According to r2SCAN+U, Ca$_3$CrFe$_{12}$O$_{48}$Ti$_{16}$ [P1] has a ρ of 4.71 g/cc and a decomposition energy ΔE$_d$ (compound minus competing phases) of 58 meV per atom.

According to HSE06+D3, alpha-OPb has a mean atomic volume of 19.1 A^3/atom. When it is measured, the volume is 19.65 Å³/atom (30 K, diffraction).

At the DFT-r2SCAN level, Cu$_2$La [P6/mmm] shows a ΔH$_f$ of -0.20 eV per atom.

According to r2SCAN+rVV10, In$_2$NiSn$_4$Y$_2$ [Cmmm] has a ΔH$_f$ of -0.52 eV per atom.

According to DFT-r2SCAN, Au$_{12}$MnZn$_3$ [P-6m2] has a mean atomic volume of 16.7 A^3/atom.

At the DFT-r2SCAN level, TbCuAs2 [P4/nmm] (remark: 4f levels left out) shows a theoretical energy band gap of 0.00 eV.

At the DFT-r2SCAN level, Al$_5$Fe$_{10}$Ga [I422] shows a mean atomic volume of 12.6 A^3/atom.

At the DFT-HSE06 level, LaN$_3$V [P1] shows a theoretical energy band gap of 1.62 eV.

At the r2SCAN+rVV10 level, the CaO$_6$SnTe(0001) surface [P312] shows an ionization potential of 5.64 eV.

At the the study of adsorption in HSE06+D4 (starting from r2SCAN's structures) level, the (0001) surface of FeAs2O6 [P-31m] (slab: large) shows a HSE06-D4 adsorption energy of OH of -0.08 eV.

At the r2SCAN+rVV10 level, GdO$_3$Sc [Pnma] shows a net spin moment of 0.00 μB per atom.

According to the study of adsorption in HSE06 (starting from r2SCAN's structures), the AgAuTe(20-1) surface [C2/m] has an O adsorption energy (HSE06) of 2.45 eV, a S adsorption energy (HSE06) of 0.79 eV and a HSE06 adsorption energy difference ΔE_O* − ΔE_S* of 1.666 eV.

At the DFT-r2SCAN level, F$_\text{i}$ in C$_2$SiV$_3$ [P6$_3$/mmc] shows a binding energy for single-F insertion of 0.94 eV, a ΔV$_{rel}$(F_i) of 12.0 Å3 and a net spin moment change of the simulation cell after inserting one fluorine atom of 5.74 μ_B.

According to DFT-r2SCAN, Hf$_2$HgNi$_2$ [Cmmm] has a mean atomic volume of 16.9 A^3/atom.

According to DFT-r2SCAN, Co$_3$Ga$_4$Li [Pmmm] has a mean atomic volume of 12.1 A^3/atom.

At the DFT-r2SCAN level, O$_7$Tl$_4$V$_2$ [P-3m1] shows an ε$_∞$ (r2SCAN) of 4.99.